DFT results

A (001) slab of B-type Y$_{2}$O$_{3}$ (thickness t = 14.0 Å) was studied in HSE06, where its computed minimum direct band gap equals 1.911 eV. Experiment gives bulk Y2O3 (Ia-3) a band gap of 5.5 eV. A (010) slab of monoclinic Cu$_{2}$SiS$_{3}$ in Cc (thickness t = 11.0 Å) was studied in HSEsol, where its computed minimum direct band gap equals 2.072 eV. In the lab, bulk Cu2SiS3 (Cc) shows a band gap of 2.56 eV (powder). A (010) slab of SnGe$_{5}$ in P2$_{1}$/m (4.1-Å-thick slab passivated with hydrogen) was studied in PBEsol, where its computed minimum direct band gap equals 1.987 eV. Within HISS, the (100) surface of SnGe in P21 (12.6 Å film, hydrogen-capped) is found to have a computed minimum direct band gap of 1.288 eV. Within HSEsol, a (11-20) film of Rb$_{3}$HCl$_{2}$ (slab thickness ca. 9 Å, Miller indices {110} in the underlying cubic lattice, Cs substitution at the outermost Rb positions) is found to have a computed minimum direct band gap of 3.613 eV. Within HSE06, a (110) slab of vacancy-ordered double perovskite Cs$_{2}$ZrCl$_{6}$ (thickness t = 14.6 Å) is found to have a computed minimum direct band gap of 5.066 eV. Measurements on Cs2ZrCl6 (Fm-3m) find an optical gap of 4.77 eV (nanostructure, UV-visible absorption onset). Within PBEsol, BiO$_{2}$ in C2/c is found to have a computed minimum direct band gap of 1.323 eV. In the lab, it shows an optical gap of 2.0 eV (monoclinic, powder, UV-Vis diffuse reflectance). Within r2SCAN, a (010) slab of ordered Si$_{0.5}$Ge$_{0.25}$Sn$_{0.25}$ in Fmm2 (9.7-Å-thick slab passivated with hydrogen) is found to have a computed minimum direct band gap of 1.051 eV. Cu$_{2}$HfS$_{2}$Se in C2/m was studied in HSE06, where its computed minimum direct band gap equals 1.877 eV. A (010) slab of YSbS$_{3}$ in P2$_{1}$/m (thickness t = 12.2 Å) was studied in HISS, where its computed minimum direct band gap equals 2.526 eV. A (010) slab of LuSeO$_{3}$Cl in Pnma (thickness t = 3.4 Å) was studied in PBEsol, where its computed minimum direct band gap equals 5.034 eV. A (10$\bar{1}$0) slab of MgCd$_{2}$Zn$_{3}$S$_{6}$ in P31m (thickness t = 5.9 Å) was studied in r2SCAN, where its computed minimum direct band gap equals 2.982 eV. NaAg$_{2}$Cl$_{3}$ in I4/mmm was studied in AM05, where its computed minimum direct band gap equals 2.843 eV. A (010) slab of ordered Mg$_{0.5}$Cd$_{0.25}$Zn$_{0.25}$S in Cm (thickness t = 6.0 Å) was studied in HSE06, where its computed minimum direct band gap equals 3.799 eV. A (100) slab of Tl$_{2}$HgGeTe$_{4}$ in I$\bar{4}$2m (thickness t = 12.5 Å) was studied in PBEsol, where its computed minimum direct band gap equals 0.466 eV. Within HISS, a (11$\bar{2}$0) slab of SnZrBr$_{6}$ in R$\bar{3}$ (thickness t = 13.6 Å) (remark: doubtful: the cells may differ in a second way, such as a distortion that only some of them made, so their differences needn't come from the stated change) is found to have a computed minimum direct band gap of 3.675 eV. Within HISS, MgSn$_{5}$Te$_{6}$ in C2/m is found to have a computed minimum direct band gap of 0.749 eV and a reciprocal of the direction-averaged inverse hole effective mass of 0.106 mₑ. A (010) slab of Bi$_{2}$AsS$_{2}$ in C2/m (thickness t = 4.0 Å) was studied in HSE06, where its computed minimum direct band gap equals 1.620 eV. A (111) film of Fr$_{2}$PtI$_{6}$ (thickness ≈ 13 Å, indices referred to the ordered cell, Rb substituted for the outermost Fr) was studied in HSE12, where its computed minimum direct band gap equals 1.849 eV. Within HSE06, a (11$\bar{2}$0) slab of CsClF$_{6}$ in R$\bar{3}$m (thickness t = 8.6 Å) is found to have a computed minimum direct band gap of 3.966 eV. A sheet of ScOCl in Pmmn (3 layers) was studied in HSE06+D3, where its computed minimum direct band gap equals 6.045 eV. Within HISS, the (001) surface of CaTiF6 in Fm-3m (16.5 Å film) is found to have a computed minimum direct band gap of 7.986 eV. Within LDA, a (11$\bar{2}$0) slab of Al$_{2}$B$_{2}$P$_{3}$Sb in R3m (thickness t = 9.1 Å) is found to have a computed minimum direct band gap of 0.666 eV. Within N12-SX, a (11$\bar{2}$0) slab of RaCd$_{2}$P$_{2}$ in P$\bar{3}$m1 (thickness t = 6.6 Å) is found to have a computed minimum direct band gap of 1.090 eV.